formula, symmetry, system, functional, remark, result, lab value
monoclinic Cs₂TiF₂I₄, C2/m, -, PET-MAD-S 1.6 (machine-learned potential), without LO-TO splitting, highest Γ-point phonon frequency 657 cm-1, -
trigonal SrCaCu₂As₂, P3̄m1, +0.75% axial strain in the [0001] direction, DFT-LDA, -, N(E) within ~0.2 eV of EF 0.133 states/eV per atom, -
IrFe8, I4/mmm, -, AM05, -, N(E) within ~0.2 eV of EF 1.606 states/eV per atom; largest atomic spin magnetic moment 0.000 μ_B, -
triclinic Zr₃GeP, P1̄, -, BEEF-vdW, doubtful: it includes the strain energy of another functional's geometry, relative energy vs. Cmcm ordering 107.7 meV/atom, -
InSbSeTe2, R3m, -, TPSS, -, lowest photon energy hν with α ≥ 10 μm⁻¹ 1.237 eV; reflectance at 589 nm 49.41 %; n at 589 nm 4.398; extinction coefficient k at 589 nm 2.374; n at 193 nm 1.465; extinction coefficient k at 193 nm 1.686, -
tetragonal Ba₄CuAgIn₂O₈, I4/mmm, -, DFT (PBEsol), -, formation energy from the elements -1.66 eV/atom, -
Ruddlesden-Popper Ba₂ZrO₄, -, sheared by +3% between the [001] and [100] axes, DFT-LDA, -, theoretical bandgap energy 2.94 eV, -
Ti2CSb, P63/mmc, -, PET-OMat-S (machine-learned potential), -, C44 85.05 GPa; Poisson's ratio (Hill) 0.269; longitudinal sound velocity vl (polycrystalline) 5.929 km/s; isotropic aggregate VS 3.333 km/s; Debye temperature from elastic wave velocities 446.7 K, -
orthorhombic Li₂AgSb, Amm2, -, r2SCAN meta-GGA, -, theoretical bandgap energy 0.00 eV, -
trigonal Hf₃B₂N, P3̄m1, -, PET-OMat-S (machine-learned potential), -, formation energy from the elements -0.95 eV/atom, -
BaV2PbO6, P4/mmm, -, SevenNet-l3i5 (machine-learned potential), -, frequency of the lowest Γ-point optical mode (negative values denote imaginary frequencies) -150.3 cm-1, -
moganite (silicon dioxide), -, +1.5% axial strain in the [100] direction, DD-r2SCANH, -, theoretical minimum direct band gap 10.52 eV, "unstrained SiO2 (P42/mnm): optical gap 8.75 eV (single crystal, 290 K, optical absorption threshold)"